IrTe2 (space group C2/m), (010) surface, 8.0 Å film by r2SCAN → work function 4.90 eV [experimental value: IrTe2 (P-3m1): work function = 5.3 eV (single crystal, (001) face, 298 K, photoemission secondary-electron edge)]
γ-zirconium monohydride(101) surface, thickness t = 5.4 Å by PET-MAD-S 1.6 (machine-learned potential) → surface formation energy 1.60 J/m^2
Mo$_2$CoS$_4$ (space group C2/m, no. 12) by PET-OMat-S (machine-learned potential) → atomic volume 15.3 A^3/atom [experimental value: volume = 15.82 Å³/atom (diffraction)]
In$_2$AlP$_2$Sb (space group Imm2, no. 44) by r2SCAN+D4 → computed band gap 0.69 eV
HfSSe (space group P3m1), sheet, 1 layer by HSE06@PBE → electron affinity χ 4.62 eV
NiPS3 (space group C2/m), neutral S-on-Ni antisite, 30-atom cell, from the pure elements by r2SCAN+rVV10 → E$_f$ 3.60 eV
HfWO5 (space group Pmc21) by PBEsol → computed band gap 0.87 eV
hexagonal gallium nitride(10$\bar{1}$0) surface, thickness t = 8.3 Å by r2SCAN → electron affinity χ 3.82 eV [experimental value: electron affinity = 4.06 eV ((10-10) face, scanning tunnelling spectroscopy in vacuum)]
AlN (space group F-43m), (110) surface, 4.6 Å film by PBE → computed E$_g$^dir 2.074 eV [experimental value: AlN (F-43m): smallest direct gap = 5.93 eV (film, spectroscopic ellipsometry)]
Sn$_3$S$_3$TeSe$_2$, two-dimensional structure by PBE+D3(BJ) (remark: doubtful: it includes the strain energy of another functional's geometry) → enthalpy of mixing from the two-dimensional end members SnSSe and SnSTe of the same structure type -1.360 meV/atom
Mg$_3$HgO$_4$ (space group Cmmm, no. 65), neutral vacant oxygen site (next to 2 Hg and 4 Mg), relative to the pure elements, supercell of 32 atoms by PBE → E$_f$ 2.13 eV
KO4Cl (space group Pnma), (001) surface, 3.6 Å film by PBEsol → computed E$_g$^dir 5.639 eV [experimental value: bulk KO4Cl (Pnma): band gap = 6.0 eV (approximate value)]